1. MoN (P63/mmc), +2% biaxial strain in the (0001) plane: rSCAN calculated band gap 0.00 eV [experiment: unstrained MoN (hexagonal, ordered, P63mc): band gap 0 eV (a metal, no gap)]
2. WMoSeTe2S (P3m1), +1% biaxial strain in the (0001) plane: HSE06 calculated band gap 0.79 eV
3. ScHf2Nb (#25), +1.5% biaxial strain in (001), no Poisson relaxation: optB88-vdW calculated band gap 0.00 eV
4. TaSiGe2 (#115): rVV10 calculated band gap 0.00 eV
5. SnGe4SeTe4 (#8), -2% isotropic strain within the (100) plane: SCAN calculated band gap 0.27 eV
6. Li9P2N (#166), +1.5% isotropic strain within the (10-10) plane: HSE06@PBE calculated band gap 1.74 eV
7. YGa3 (#221), in the unit cell of YAl3: optB88-vdW calculated band gap 0.00 eV
8. SrFe2HfO6 (#146), +1% isotropic strain within the (0001) plane: optB88-vdW calculated band gap 0.92 eV
9. ferroelectric LN (#161), -0.5% [1-100] uniaxial strain: HSE06@PBE calculated band gap 5.45 eV [experiment: unstrained LiNbO3 (ferroelectric, congruent, R3c): optical gap 3.94 eV (UV-VIS absorption)]
10. Ti3C2F (#115), [100]–[001] shear strain: +2.25%: r²SCAN calculated band gap 0.00 eV
11. PtNi3AuZn3 (#115), +1.6% isotropic strain within the (100) plane: LDA calculated band gap 0.00 eV
12. InGaAsBi (#156), in the unit cell of InGaAsSb: r²SCAN calculated band gap 0.00 eV
13. 4H-zinc sulphide (#186): GGA-PBEsol calculated band gap 2.11 eV [experiment: band gap 3.85 eV (4H)]
14. MgCdZn2Te4 (#8), +1.5% isotropic strain within the (001) plane: r²SCAN calculated band gap 1.55 eV
15. Zr2N2O (#11), +3% biaxial strain in (001), no Poisson relaxation: GGA-PBE calculated band gap 1.19 eV
16. Hf2SnSiO8 (#119), +4.5% isotropic strain within the (100) plane: AM05 calculated band gap 2.80 eV